* Cd2TeS in Cm: B3LYP calculated band gap 2.0 eV
* WTiGe2Si2 in P4mm: MACE-MPA-0 (machine-learned potential) volume 15 Å³/atom
* HfO6SnZn2 in R3, No. 146: GGA-PBEsol (remark: doubtful) hole mass (harmonic mean over directions) 3.440 m_e
* IMoSb in P-6m2, No. 187, at 1.5 GPa: LDA volume 22 Å³/atom
* C3HfNbTa in P3m1, No. 156, -1% uniaxial strain along [0001]: GGA-PBEsol calculated band gap 0.0 eV
* O2Si in Cc, No. 9: RPBE calculated smallest direct gap 6.480 eV [experiment: O2Si (P42/mnm): optical gap = 8.75 eV (single crystal, 290 K, optical absorption threshold)]
* lonsdaleite Ge, +0.8% uniaxial strain along [11-20]: GGA-PBE (remark: without LO-TO splitting) highest zone-center phonon 271 cm-1 [experiment: unstrained Ge (4-layer polytype, P63/mmc): highest zone-centre phonon = 299 cm⁻¹ (powder, Raman)]
* O4TaTi in Cmmm, No. 65, -3% uniaxial strain along [010]: GGA-PBE lattice constant a 6.668 Å, lattice constant b 6.609 Å, lattice constant c 3.064 Å, density 7.202 g/cm³, mean distance to the nearest neighbour 1.996 Å, shortest distance from Ti to its first shell of neighbours 1.988 Å